Calculated properties

Formula & Space group & System & lab value & Theory & Remark & Result \\
\hline
Cd3Zn3Te2S2Se2 & #8 & - & - & PET-OMat-S (machine-learned potential) & - & incompressibility 47 GPa \\
Rh2ZnIn2 & P4/mbm & (100) surface, 13.0 Å film & - & SevenNet-l3i5 (machine-learned potential) & - & surface energy σ 1.4 J/m² \\
GaB4P4Sb & #82 & Si incorporated on the P sublattice, on 1 of 16 sublattice sites & - & HSE & - & computed widest band gap in the vicinity of the Fermi level 1.466 eV; computed HOMO-LUMO energy gap ΔEHL 0.000 eV \\
ordered Ba0.75Sr0.25Mg2 & #160 & Li incorporated on the Mg sublattice (site 4 of 4), on 1 of 32 sublattice sites & - & GGA-PBEsol & - & D(E) averaged from about 0.4 eV below to about 0.4 eV above EF 0.872 states/eV per atom \\
SnS2 & I41/amd & Fe substituting for Sn, 1 in 8 & undoped SnS2 (2H polytype, hexagonal layered, P-3m1): band gap = 2.48 eV (single crystal, 0 K, FTIR optical absorption) & WC & - & computed widest band gap in the vicinity of the Fermi level 0.347 eV; computed HOMO-LUMO energy gap ΔEHL 0.000 eV \\
FeCo6Ga3 & #11 & (010)-oriented surface, film 6.0 angstroms in thickness & - & r²SCAN & - & D(E) averaged from about 0.2 eV below to about 0.2 eV above EF 0.556 states/eV per atom; spin polarization ratio near the Fermi energy -27.54 %; largest atomic spin magnetic moment 3.130 μ_B \\
CrPt5 & #8 & - & - & GGA-PBEsol & - & formation energy from the elements -0.1 eV atom⁻¹ \\
CaPtAs & #187 & Sr incorporated on the Ca sublattice, doped with 25% strontium & - & GGA-PBEsol & - & D(E) averaged from about 0.4 eV below to about 0.4 eV above EF 0.464 states/eV per atom \\
Y4AgSeS2 & #10 & neutral antisite Se on the S sublattice (site 1 of 2), vs. pure elements, 32 atoms/cell & - & GGA-PBEsol & - & defect formation enthalpy ΔHf 0.6 eV \\
ScAlO3 perovskite & Pnma & Ca substituting for Sc, 1 in 8 & - & r²SCAN & - & cell parameter a 5.248 Å; cell length b 7.209 Å; cell length c 4.970 Å; mean dopant–neighbour distance over the 8 closest atoms 2.384 Å; relative change in volume per atom 1.284 % \\
Pb5CdS6 & #164 & - & - & r²SCAN & - & effective mass of electrons 0.27 mₑ \\
Mg5RhAg & P4/mmm & Ru substituting for Rh, 1 in 4 & - & r2SCAN+rVV10 & - & D(E) averaged from about 0.4 eV below to about 0.4 eV above EF 0.378 states/eV per atom \\
NaMnBi & #129 & neutral native Mn interstitial, calculated in a cell of 24 atoms & - & DFT-LDA & doubtful: the moment doesn't fit the electron count, so bands are partly filled on this k-mesh & total spin moment per cell 3.294 μ_B; largest atomic spin magnetic moment 3.465 μ_B \\
NbPd14Al & #123 & neutral O interstitial, vs. pure elements, 32 atoms/cell & - & MS0 & doubtful: it includes the strain energy of another functional's geometry & defect formation enthalpy ΔHf 0.0 eV \\
ordered Ba0.5Sr0.5Ge & #26 & K incorporated on the Ba sublattice, on 1 of 8 sublattice sites & - & r²SCAN & - & D(E) averaged from about 0.4 eV below to about 0.4 eV above EF 0.326 states/eV per atom \\
Co5Pt4 & - & (110)-oriented slab, parent-cubic {100} orientation, thickness of about 11 Å, with replacement of the outermost cobalt by copper & - & HSE & - & work function 4.9 eV \\
Rb2ZnGeSe4 & #121 & Al incorporated on the Zn sublattice, on 1 of 4 sublattice sites & - & optB88-vdW & doubtful: it includes the strain energy of another functional's geometry & substitution energy E_sub -0.3 eV \\
BaCu2P2 & #129 & - & - & r²SCAN & - & D(E) averaged from about 0.4 eV below to about 0.4 eV above EF 0.352 states/eV per atom \\
Pd2AgGa & #123 & (110)-oriented surface, film 6.2 angstroms in thickness & - & DFT-LDA & doubtful: it includes the strain energy of another functional's geometry & surface energy σ 1.5 J/m² \\
AgAuIn2O4 & #10 & - & - & r²SCAN & - & effective mass of electrons 0.60 mₑ \\
MoTe2 & #187 & two-dimensional crystal, N = 3 layers & - & r2SCAN+rVV10 & doubtful & hole effective mass (harmonic mean over directions) 2.390 mₑ \\
Ti2NbRu3 & P4/mmm & Pd substituting for Ru (site 3 of 4), 8.33% Pd & - & r2SCAN+rVV10 & - & D(E) averaged from about 0.4 eV below to about 0.4 eV above EF 0.714 states/eV per atom \\
Ag2In3Bi & Fmm2 & neutral Bi-on-In antisite (next to 4 Ag, 3 Bi and 8 In), 36-atom cell & - & r2SCAN+rVV10 & - & D(E) averaged from about 0.4 eV below to about 0.4 eV above EF 0.389 states/eV per atom \\
Au4Cu5Zn & C2/m & (010) surface, 5.8 Å film & - & BLYP & - & D(E) averaged from about 0.2 eV below to about 0.2 eV above EF 0.325 states/eV per atom \\
IrNi6Cu & #69 & - & - & BEEF-vdW & - & D(E) averaged from about 0.4 eV below to about 0.4 eV above EF 1.434 states/eV per atom; spin polarization ratio near the Fermi energy -40.73 %; largest atomic spin magnetic moment 0.604 μ_B \\
Zr2Zn3 & #43 & (100)-oriented surface, film 9.3 angstroms in thickness & - & optPBE-vdW & doubtful: it includes the strain energy of another functional's geometry & surface energy σ 1.7 J/m² \\
BaPt3Cu2 & #191 & - & - & r²SCAN & - & D(E) averaged from about 0.4 eV below to about 0.4 eV above EF 0.479 states/eV per atom \\
MnAu4Ag & #123 & (101)-oriented surface, film 9.4 angstroms in thickness & - & SCAN+rVV10 & not the ground state & largest atomic spin magnetic moment 4.271 μ_B \\
SiTe2 & #14 & two-dimensional crystal, 1-layer & - & HSE06+D3 & - & computed lowest direct band-gap energy E_dir 2.239 eV \\
Sr2CdTeO6 & C2/m & (010) surface, 11.5 Å film & - & HSEsol & - & valence band maximum below the vacuum level 7.2 eV \\
TaVN & P3m1 & neutral V vacancy, 27-atom cell, from the pure elements & - & optB88-vdW & doubtful: it includes the strain energy of another functional's geometry & defect formation enthalpy ΔHf 2.6 eV \\
Rh2PdZn3 & #123 & - & - & r²SCAN & - & D(E) averaged from about 0.2 eV below to about 0.2 eV above EF 0.369 states/eV per atom \\